## CsKTe3 [Cmc21], (110) surface, 13.9 Å film
PW91 results
conduction band minimum below the vacuum level: 3.54 eV

## GaBN2 [P3m1, trigonal], (11-20) slab, thickness t = 4.3 Å
PBEsol results
conduction band minimum below the vacuum level: 3.76 eV

## TiO2(B), (100) slab, thickness t = 17.3 Å
PBEsol results
conduction band minimum below the vacuum level: 4.78 eV
experiment: TiO2 (rutile, P42/mnm): electron affinity = 4 eV (single crystal, vacuum-reduced n-type, derived using Au work function 4.9 eV, Au Schottky barrier height)

## Hf3TiSe8, neutral Ti-on-Hf antisite defect in a sheet, supercell of 36 atoms
HSE06 results
conduction band minimum below the vacuum level: 5.06 eV

## AlSe [C2/m, monoclinic], 2D form, 4 monolayers
r²SCAN+D3(BJ) results
conduction band minimum below the vacuum level: 3.47 eV

## InSbSeTe2 [R3m, rhombohedral], 2D form, 1L
PBE+D3(BJ) results
remark: doubtful
conduction band minimum below the vacuum level: 4.90 eV

## wurtzite CdSe [P63mc, hexagonal], (10-10) slab, thickness t = 7.5 Å
PBEsol results
conduction band minimum below the vacuum level: 4.38 eV
experiment: CdSe (P63mc): electron affinity = 4.87 eV (photoemission ionisation energy minus band gap)

## BN [P-6m2, hexagonal], 2D form, 2 monolayers
LDA results
remark: doubtful
conduction band minimum below the vacuum level: 1.84 eV
experiment: BN (cubic, F-43m): electron affinity = -0.3 eV

## GeSb2SeTe3, 2D form, in-plane strain ε_xx = ε_yy = +1%
PBE results
remark: doubtful
conduction band minimum below the vacuum level: 3.84 eV

## AlBP2 [P3m1], (11-20) surface, 13.9 Å film
PBE results
conduction band minimum below the vacuum level: 4.12 eV

## CdHgSeTe [R3m, rhombohedral], (11-20) slab, thickness t = 6.7 Å
HSE06 results
conduction band minimum below the vacuum level: 4.05 eV

## Sn2GeSeTe2 [P3m1, trigonal], (11-20) slab, thickness t = 8.7 Å
HSEsol results
conduction band minimum below the vacuum level: 4.04 eV

## BiInSe3, Ga-on-In substitution in a sheet, in-plane ε_xx = ε_yy = -0.8%, 1/7 substitution
WC results
remark: doubtful
conduction band minimum below the vacuum level: 4.96 eV

## C, P substitutional in a sheet, P doping level: 3.12%
PBE+D3 results
conduction band minimum below the vacuum level: 4.27 eV

## GaAlN2 [Pmn21, orthorhombic], (100) slab, thickness t = 9.4 Å
PBEsol results
conduction band minimum below the vacuum level: 3.50 eV

## BeHg2Zn2Te5 [R3m, rhombohedral], (11-20) slab, thickness t = 4.4 Å
PBE results
conduction band minimum below the vacuum level: 3.57 eV

## BiSbSe3 [R3m, rhombohedral], 2D form, 1L
PBEsol+D3 results
remark: doubtful
conduction band minimum below the vacuum level: 4.93 eV

## Si3N4, (0001) film, about 7 Å thick, with As for the outermost N
PBEsol results
conduction band minimum below the vacuum level: 4.19 eV

## HfSiO4 [Cmmm, orthorhombic], (010) slab, thickness t = 6.5 Å
r²SCANh results
conduction band minimum below the vacuum level: 4.72 eV

## CuPt-ordered InAlP2 [R3m, rhombohedral], (11-20) slab, thickness t = 8.1 Å
HSE06@PBE results
conduction band minimum below the vacuum level: 3.77 eV

## 2H-WTe2 [P63/mmc, hexagonal], 2D form, 3 monolayers
PBE+rVV10L results
conduction band minimum below the vacuum level: 3.75 eV

## monoclinic ZrO2, (010) slab, thickness t = 10.4 Å
PBEsol results
conduction band minimum below the vacuum level: 1.51 eV
experiment: ZrO2 (phase not stated): electron affinity = 2.07 eV

## zinc-blende GaP, (110) slab, thickness t = 5.8 Å
rSCAN results
conduction band minimum below the vacuum level: 5.04 eV
experiment: electron affinity = 3.74 eV ((110) face, photoemission ionisation energy less the band gap)

## In2SeS [R3m, rhombohedral], 2D form, 1L
rVV10 results
remark: doubtful
conduction band minimum below the vacuum level: 4.75 eV

## CdCl2 [R-3m, rhombohedral], 2D form, 2 monolayers
r²SCAN+D3(BJ) results
conduction band minimum below the vacuum level: 4.00 eV

## SnSb2Te4 [R-3m, rhombohedral], 2D form, 2 monolayers
r2SCAN results
conduction band minimum below the vacuum level: 4.19 eV

## HfSSe [P3m1, trigonal], 2D form, 1L
PBE+D3(BJ) results
conduction band minimum below the vacuum level: 5.00 eV

## InAs, thin (110)-oriented layer, approximately 9 Å thick
HSE03 results
conduction band minimum below the vacuum level: 3.81 eV

## GeC [P63/mmc], sheet, 1 layer
rev-vdW-DF2 results
conduction band minimum below the vacuum level: 2.97 eV

## MgCdTe2 [R3m, rhombohedral], (11-20) slab, thickness t = 11.6 Å
PBE+D3 results
conduction band minimum below the vacuum level: 3.80 eV

## alpha-CuInSe2, (110) slab, thickness t = 6.2 Å
PBE+D3(BJ) results
conduction band minimum below the vacuum level: 4.24 eV
experiment: CuInSe2 (I-42d): electron affinity = 4.6 eV

## SnSiO4 [Pmn21, orthorhombic], (100) slab, thickness t = 6.0 Å
PBEsol results
remark: doubtful: the cells may differ in a second way, such as a distortion that only some of them made, so their differences needn't come from the stated change
conduction band minimum below the vacuum level: 6.18 eV